{"formula": "PuIr3B2", "sg": "P6/mmm", "xc": "PBEsol", "cell volume per atom [Å^3/atom]": 13}
{"formula": "Fe₆InSi", "sg": "R3̄m", "case": "no spin", "xc": "PBEsol", "cell volume per atom [Å^3/atom]": 11}
{"formula": "Sc₄RuAu₂Ga", "sg": "R3̄m", "xc": "PBEsol", "cell volume per atom [Å^3/atom]": 18}
{"formula": "C₂H₈N₂", "sg": "P2₁/c", "case": "at 3 GPa", "xc": "r2SCAN+D4", "cell volume per atom [Å^3/atom]": 6, "measured": "C2H8N2 (P21/c) at ambient pressure: volume 7.22 Å³/atom (296 K, diffraction)"}
{"formula": "LaYNi₄Si₄", "sg": "Cmmm", "xc": "HSE06", "cell volume per atom [Å^3/atom]": 15}
{"formula": "NaNCO", "sg": "Pm", "xc": "rev-vdW-DF2", "cell volume per atom [Å^3/atom]": 14}
{"formula": "Co₂AlSn₂", "sg": "P3̄m1", "case": "-1% biaxial strain in the (10-10) plane", "xc": "PET-OMAD-S (machine-learned potential)", "cell volume per atom [Å^3/atom]": 16}
{"formula": "Sr₂CuZn₂Sb₃", "sg": "P6₃/mmc", "case": "at 1 GPa", "xc": "PBEsol", "cell volume per atom [Å^3/atom]": 25}
{"formula": "RbMgBiCl₆", "sg": "P312", "case": "at 1.5 GPa", "xc": "MACE-MPA-0 (machine-learned potential)", "cell volume per atom [Å^3/atom]": 31}
{"formula": "TiRh", "sg": "Pmma", "xc": "r2SCAN+SOC", "cell volume per atom [Å^3/atom]": 15, "measured": "TiRh (P4/mmm): volume 14.60 Å³/atom (diffraction)"}
{"formula": "In₅AuSb₆", "sg": "C222", "xc": "PET-MAD-S 1.6 (machine-learned potential)", "cell volume per atom [Å^3/atom]": 34}
{"formula": "tetradymite (Bi2Te2S)", "sg": "R-3m", "xc": "r2SCAN+D3(BJ)", "cell volume per atom [Å^3/atom]": 32, "measured": "volume 32.29 Å³/atom (diffraction)"}